First-principles data

We ran DFT-PBE on rhombohedral Al₂LiB₆ [R3̄m, #166] and found that its crystal density is 2.77 g/cc, its decomposition energy (negative if stable) is 21 meV atom⁻¹, its cohesive energy Ec is 5.25 eV per atom and its total density of states (TDOS) at EF is 0.17 per eV per atom.
We ran r2SCAN+U on triclinic Au₃Ni₂Rb₅O₁₀ [P1, #1] and found that its volume per atom is 21.9 Å³ per atom.
When CaTi(BO3)2 [R-3] is calculated with DFT-r2SCAN, the formation energy is -3.04 eV per atom.
We ran DFT-r2SCAN on orthorhombic BeCu₂Os₃Sc₃ [Imm2, #44] and found that its crystal density is 10.17 g/cc, its decomposition energy (negative if stable) is -9 meV atom⁻¹, its cohesive energy Ec is 5.72 eV per atom and its total density of states (TDOS) at EF is 0.61 per eV per atom.
When CrO(OH) [Pmn21] is calculated with DFT-r2SCAN, the volume per atom is 7.8 Å³ per atom. As measured, it has a volume of 7.82 Å³/atom (diffraction).
When LiHB2O4 [Pc] is calculated with DFT-PBE, the formation energy is -2.09 eV per atom.
When trigonal SrBe₂P₂O₈ [P3̄, #147] is calculated with DFT-r2SCAN, the crystal density is 3.17 g/cc, the decomposition energy (negative if stable) is 11 meV atom⁻¹ and the cohesive energy Ec is 5.91 eV per atom. As measured, SrBe2P2O8 (strontiohurlbutite, P21/c) has a density of 3.244 g/cm³ (calculated from X-ray cell, X-ray diffraction).
We ran DFT-r2SCAN on monoclinic RuGd₂LiO₆ [P2₁/c, #14] and found that its net magnetization is 0.00 μB per atom.
We ran r2SCAN+D4 on monoclinic As₂O₃ (arsenious oxide) [C2, #5] and found that its volume per atom is 18.1 Å³ per atom. Experiment gives As2O3 (P21/c) a volume of 15.41 Å³/atom (diffraction).
We ran DFT-HSE06 on orthorhombic RhAsSe [Pca2₁, #29] and found that its calculated band-gap energy is 1.46 eV.
We ran rev-vdW-DF2 on triclinic As₂I₄NH₃ [P1, #1] and found that its formation energy is -0.19 eV per atom.
When trigonal VMg₂Cl₆ [P3̄1m, #162] (double counting: following, kelvin: 600) is calculated with PBEsol+DMFT at 600 K, paramagnetic, the DMFT band gap in the paramagnetic phase is 3.1 eV, the largest dynamically screened local magnetic moment along a single axis in the paramagnetic phase (DMFT) is 3.0 Bohr magnetons and the maximum instantaneous local moment along a single axis (DMFT) is 3.04 Bohr magnetons.